In3BN4 [P-43m]; DFT-PBEsol; lowest zone-center optical phonon frequency (negative if imaginary): 121.2 cm^-1
BaCuZnAl [R3m]; DFT-PBEsol; Debye temperature (elastic): 245.6 K
RbAuTeSe$_2$ [C2/c, No. 15]; PBEsol+D3(BJ) (remark: doubtful: the gap is so narrow that the bands may be inverted); hole effective mass (harmonic mean over directions): 0.462 m₀
hexagonal CdTe, +3% (11$\bar{2}$0) biaxial strain; Stillinger-Weber (force field); volume per atom: 36 Å³ per atom [experiment: unstrained CdTe (F-43m): volume = 34.01 Å³/atom (diffraction)]
zinc-blende CdSe; DFT-HSE06; lattice parameter a: 6.144 angstrom; ρ$_{calc}$: 5.481 g/cm³; mean nearest-neighbour distance: 2.660 angstrom; average distance from Cd to its 4 nearest neighbors: 2.661 angstrom [experiment: a = 6.05 Å (sphalerite, 298 K), density = 5.66 g/cm³ (zinc blende)]
Ta$_4$WTi [P4/mmm, No. 123]; PET-MAD-S 1.6 (machine-learned potential); arithmetic mean of the Voigt and Reuss shear moduli: 35.20 GPa; VRH-averaged elastic modulus E: 97.65 GPa; elastic tensor component C$_{11}$: 179.0 GPa; elastic tensor component C$_{12}$: 134.0 GPa; elastic tensor component C$_{13}$: 133.2 GPa; elastic tensor component C$_{33}$: 150.6 GPa
Hg$_4$SSe$_3$ [Cm, No. 8]; DFT-r2SCAN; lattice parameter a: 16.01 angstrom; cell parameter along the b axis: 4.328 angstrom; c lattice constant: 7.489 angstrom; ρ$_{calc}$: 7.756 g/cm³; mean nearest-neighbour distance: 2.625 angstrom; conventional unit cell angle β: 117.9 deg
NiSn2 [Fm-3m]; DFT-HSE06; volume per atom: 20 Å³ per atom